BiF5 [I4/m] by PBE+D3(BJ) (remark: doubtful) => mean atomic volume 15.6 Å³/atom; vs measured: volume = 15.26 Å³/atom (diffraction)
CaZn2 [P6/mmm], at 3 GPa by DFT (PBEsol) => mean atomic volume 19.6 Å³/atom
zinc-blende InSb [F-43m] by DFT (PBE) => mean atomic volume 36.9 Å³/atom; vs measured: volume = 33.85 Å³/atom (diffraction)
ZrWO₅ [No. 107], under 1.5 GPa by DFT (PBEsol) => mean atomic volume 19.3 Å³/atom